Task: estimate the MACE-MPA-0 (machine-learned potential) result for the orthorhombic IrNiGeSi (110) surface [Pmm2] (9.1 Å slab).
Answer: surface formation energy 0.8 J m-2

Task: estimate the PBE result for N substituting for O (3-fold site) in SrAg4PbO4 [C2] (1 in 12).
Answer: energy of substitution 4.0 eV

Q: What does revPBE give for Bi2O2Se [I4/mmm] (remark: doubtful: it includes the strain energy of another functional's geometry)?
A: The E_form is -0.8 eV atom⁻¹.
Experimentally, it has a formation enthalpy of -437.7 kJ/mol (298 K, temperature dependence of measured decomposition pressure).

Q: What does PBE give for the orthorhombic CoB4 (010) surface [Pnnm] (8.0 Å slab)?
A: The work function Φ is 5.5 eV.

Q: What does PET-MAD-S 1.6 (machine-learned potential) give for monoclinic NbWSi4 [P21/m] (remark: without LO-TO splitting)?
A: The maximum zone-center phonon frequency (no LO-TO splitting) is 396 1/cm.

Task: estimate the AM05 result for a (11-20) film of CoPd (about 8 Å thick, with Pt for the outermost Pd).
Answer: density of states within about 0.2 eV of the Fermi energy 1.283 states/eV per atom, near-EF spin polarization -83.10 % and maximum atom-resolved spin moment 2.046 μ_B

Task: estimate the PBEsol result for the (11-20) surface of Al2AsSb [R3m] (6.3 Å film) (remark: doubtful: the gap is so narrow that the bands may be crossed or inverted).
Answer: calculated Eg 0.1 eV

Q: What does PBE give for Mo incorporated on the Sc sublattice in rhombohedral ScInAl2O6 [R3] (1 out of 4)?
A: The total spin magnetic moment of the cell is 3.001 μ_B and the maximum atom-resolved spin moment is 2.423 μ_B.

Q: What does r2SCAN give for a neutral missing Na atom (14-fold site) in hexagonal NaPt3B [P6/mmm] (30-atom supercell, referenced to the pure elements)?
A: The defect formation energy is 1.7 eV.

Q: What does r2SCAN give for the monoclinic KO3Cl (010) surface (11.2 Å slab)?
A: The calculated Eg is 5.7 eV.
As measured, bulk KO3Cl (P21/m) has a band gap of 8.0 eV (reflection and photoemission yield spectra).

Task: estimate the PBE result for a (100)-oriented slab of LiBeAs (roughly 9 angstroms thick, using the ordered phase's crystallographic axes, outermost lithium atoms replaced by silver).
Answer: calculated Eg (direct) 0.465 eV

Task: estimate the AM05 result for the (110) surface of W [Im-3m] (6.7 Å film).
Answer: density of states within about 0.2 eV of the Fermi energy 0.869 states/eV per atom